compound  space group  functional  heat of formation [eV/atom]  experiment
Mn$_{2}$N$_{3}$P  Imm2, orthorhombic  r2SCAN+rVV10  -0.68  -
LiS$_{6}$ScZr$_{2}$  P$\bar{3}$1m, trigonal  r2SCAN+rVV10  -1.87  -
SnSe (tin selenide)  P$\bar{3}$m1, trigonal  vdW-DF-cx  -0.33  SnSe (Pnma): formation enthalpy = -88.6 kJ/mol
Li5Mn4O10  C2  r2SCAN+U  -2.08  -
CePPt$_{2}$Si  P4/nmm, tetragonal  DFT-PBE  -1.05  -
Cs$_{4}$CuNiS$_{4}$  I222, orthorhombic  DFT-r2SCAN  -0.97  -
AlBaSe$_{4}$Y  P2$_{1}$, monoclinic  r2SCAN+rVV10  -1.87  -
O$_{5}$OsSr$_{2}$  C2/m, monoclinic  DFT-r2SCAN  -2.28  -
Mg$_{2}$PrZn$_{4}$  P4/nmm, tetragonal  DFT-r2SCAN  -0.26  -
AlF$_{9}$H$_{3}$Y  R3, rhombohedral  DFT-r2SCAN  -3.04  -
HgSe$_{2}$Sn  R$\bar{3}$m, rhombohedral  r2SCAN+rVV10  -0.29  -
Au$_{7}$Pd$_{7}$Tb$_{2}$  P222, orthorhombic  DFT-r2SCAN  -0.48  -
LiFeO$_{2}$ (lithium iron(III) oxide)  P$\bar{3}$1m, trigonal  r2SCAN+U  -1.86  LiFeO2 (cubic, Fm-3m): formation enthalpy = -769 kJ/mol, or -1.993 eV/atom (298 K)
Tl$_{2}$O (thallium(I) oxide)  R$\bar{3}$m, rhombohedral  DFT-PBEsol  -0.56  formation enthalpy = -41.9 kcal/mol (298 K)
Cu$_{2}$O$_{5}$Y$_{2}$  Pnn2, orthorhombic  DFT-r2SCAN  -2.46  Cu2O5Y2 (Pna21): formation enthalpy = -2210 kJ/mol (powder, 298.15 K)
Sc6RuRhAl  Immm  DFT-r2SCAN  -0.52  -
Ca$_{2}$HfO$_{6}$Th  P2$_{1}$/c, monoclinic  DFT-r2SCAN  -3.62  -
C$_{2}$F$_{6}$Hg  R$\bar{3}$m, rhombohedral  r2SCAN+rVV10  -1.47  -
Na$_{2}$Sn$_{3}$  P2$_{1}$/m, monoclinic  DFT-r2SCAN  -0.12  -
K$_{2}$Se$_{4}$TlV  I$\bar{4}$2m, tetragonal  r2SCAN+rVV10  -1.03  -
CsPb$_{4}$Pd  I4/mcm, tetragonal  DFT-r2SCAN  -0.27  -
Co$_{2}$N$_{4}$Sr$_{3}$  I4/mmm, tetragonal  DFT-r2SCAN  -0.54  -
ordered CsIn$_{0.5}$Al$_{0.5}$F$_{3}$  Fm$\bar{3}$m, cubic  DFT-r2SCAN  -3.16  -
CuAuF7  Imma  DFT-PBE  -1.12  -